compound, symmetry, system, theory, remark, volume per atom [Å3/atom], observed
La2Cu2Al5Ga, Amm2, -, PBEsol, -, 19, -
WC-type RuB, -, biaxially strained by -1% in the (101̄0) plane, HSE06, -, 10, -
cubic LaYGaIn, F4̄3m, -, PBEsol+SOC, -, 26, -
orthorhombic HfAl₅, Cmmm, under uniaxial strain of -1% in the [001] direction, r2SCAN, -, 17, -
cubic Ca₄Ga₆O₁₃, I4̄3m, -, SevenNet-l3i5 (machine-learned potential), -, 16, -
cubic InB₃N₄, P4̄3m, -, GFN1-xTB (tight binding), -, 8, -
chalcopyrite CuInTe₂, -, biaxially strained by -0.5% in the (110) plane, PBEsol+D3, -, 28, unstrained CuInTe2 (I-42d): volume = 29.33 Å³/atom (diffraction)
tetragonal MgBeGe₂As₄, I4̄, -, r2SCAN, -, 22, -
monoclinic ZrHf₂S₂Se₄, C2, -, r2SCAN+rVV10, -, 25, -
monoclinic ordered V₅In₀.₅Ga₀.₅, C2/m, biaxially strained by +1% in the (100) plane, PET-OMAD-S (machine-learned potential), -, 14, -
tetragonal YPdAlSi₂, I4̄m2, -, BEEF-vdW, -, 17, -
CsLiTeCl6, P312, at 8 GPa, r2SCAN+D4, -, 24, -
cubic PdZnAs, F4̄3m, -, r2SCAN, -, 17, -
rhombohedral LaCuO₃, R3̄c, under uniaxial strain of +1.2% in the [0001] direction, r2SCAN, -, 12, unstrained LaCuO3 (R-3c): volume = 11.54 Å³/atom (diffraction)
trigonal V₂C, P3̄1m, -, PBEsol, -, 11, V2C (Pbcn): volume = 10.99 Å³/atom (diffraction)
VRh, Cmcm, -, r2SCAN+SOC, -, 13, VRh (P4/mmm): volume = 13.58 Å³/atom (diffraction)
Cr2MoVN4, P3m1, +2.4% biaxial strain in the (0001) plane, PBEsol, -, 9, -
tetragonal AgZnVO₄, I4̄, -, HSE06, -, 16, -
L12 VPd₃, -, -, HISS, not the ground state; doubtful, 15, VPd3 (I4/mmm): volume = 14.34 Å³/atom (diffraction)
orthorhombic ScAgAl, Amm2, -, MACE-MPA-0 (machine-learned potential), -, 19, -
Au, Fm-3m, -, PBEsol, -, 17, "volume = 16.88 Å³/atom (293 K, diffraction)"
ZrNiGe, P63mc, -, r2SCAN+rVV10, -, 16, -
In4GaBSb6, C222, -, PET-OMat-S (machine-learned potential), -, 32, -
cubic Ba₂CrSbO₆, Fm3̄m, -, HISS, -, 13, -
orthorhombic Hf₆Mo₃TlIn₂, Cmmm, -, HSE03, -, 20, -
TiO₂-B, -, under uniaxial strain of +0.5% in the [010] direction, PBEsol, -, 12, unstrained TiO2 (P42/mnm): volume = 10.41 Å³/atom (diffraction)
tetragonal La₃Ga₂, I4/mmm, biaxially strained by +1.5% in the (001) plane, SCAN+rVV10, -, 28, -
BaCa3Se4, P4/mmm, at 8 GPa, PET-MAD-S 1.6 (machine-learned potential), -, 26, -
hexagonal LaZnSi, P6̄m2, biaxially strained by +3% in the (0001) plane, r2SCAN-L, -, 23, -
elpasolite Cs₂LiYCl₆, Fm3̄m, -, LDA, -, 26, volume = 28.82 Å³/atom (diffraction)
tetragonal Be₂Cd₂STe₃, P4̄m2, -, SCAN, -, 26, -
trigonal CaNa₂S₂, P3̄m1, -, PET-OMat-S+D3(BJ) (machine-learned potential), -, 22, -